DFT results

MACE-MPA-0+D3(BJ) (machine-learned potential) predicts that Cu8O3S [P-42m, tetragonal] (remark: doubtful: it relaxed to a cell whose proportions differ from the given one's by over 8%) has an energy of formation of -0.31 eV per atom.

PET-OMAD-S (machine-learned potential) predicts that Ti2NbTa2C5 [R3m, rhombohedral] (under uniaxial strain of -2.25% in the [0001] direction) has a volume of 10.5 Å³ per atom.

r²SCAN predicts that Sc3GaO6 [R3, rhombohedral] (biaxial ε_∥ = -1.5%, (11-20) plane) has a lattice constant c of 13.86 Å, a density of 4.517 g/cm³, a mean distance to the nearest neighbour of 2.004 Å, a shortest distance from Sc to its first shell of neighbours of 2.028 Å, a longest distance from Sc to its first shell of neighbours of 2.209 Å and a strain normal to the (11-20) plane of 1.289 %.

GGA-PBEsol gives ZrGe2SiO8 [Cmmm, orthorhombic] a volume of 9.8 Å³ per atom.

GFN1-xTB (tight binding) gives ordered Ge0.5Si2.5N4 [I-4, tetragonal] (-3% axial strain along [110] at fixed cross-section) a calculated smallest direct gap of 4.235 eV.

r²SCAN gives ScInN2 [R-3m] a bulk modulus of 200 GPa.

SevenNet-l3i5 (machine-learned potential) predicts that Pd3Ga2Sn2 [Cm] has a bulk modulus of 85 GPa.

GGA-PBEsol gives Ni3AuCu2Sn2 [Pm] an energy of formation of -0.11 eV per atom.

optB86b-vdW predicts that rocksalt TiN [Fm-3m, cubic] (biaxial ε_∥ = +3%, (001) plane) has a volume of 9.9 Å³ per atom. Experimentally, unstrained TiN (Fm-3m) has a volume of 9.49 Å³/atom (diffraction).

PBEsol+D3(BJ) predicts that ordered SnS1.5Se0.5 [P3m1, trigonal] (biaxial ε_∥ = +1%, (0001) plane) has a calculated band gap of 0.50 eV.

GGA-PBE predicts that ordered In0.5GaAl0.5O3 [R3, rhombohedral] (under uniaxial strain of +2% in the [0001] direction) has a lattice constant a of 5.099 Å, a lattice constant c of 14.02 Å, a density of 5.954 g/cm³, a mean distance to the nearest neighbour of 1.952 Å, a shortest distance from O to its first shell of neighbours of 1.894 Å and a longest distance from O to its first shell of neighbours of 2.165 Å.

PW91 gives MnMoCS [P-6m2, hexagonal] (remark: doubtful: it includes the strain energy of another functional's geometry) an energy of formation of -0.16 eV per atom.

GGA-PBE gives Sn2GeTe3 [P-3m1, trigonal] (+5.4% [1-100]/[11-20] shear strain) a calculated band gap of 0.00 eV.

GGA-PBE gives KCl [F-43m] a density of 1.401 g/cm³, a mean distance to the nearest neighbour of 3.062 Å, a lattice constant a of 7.071 Å and a shortest distance from K to another atom of 3.062 Å. Experimentally, KCl (Fm-3m) has a density of 1.99 g/cm³ (300 K).

GGA-PBEsol gives ordered Cd0.75Zn0.25Se0.25Te0.75 [R3m, rhombohedral] (at 1 GPa) a calculated smallest direct gap of 0.395 eV.

SevenNet-l3i5+D3(BJ) (machine-learned potential) gives ordered Ba0.5Sr0.5TiO3 [Amm2, orthorhombic] (biaxial ε_∥ = +1.2%, (001) plane) (remark: without LO-TO splitting) a top optical phonon of 669 cm⁻¹.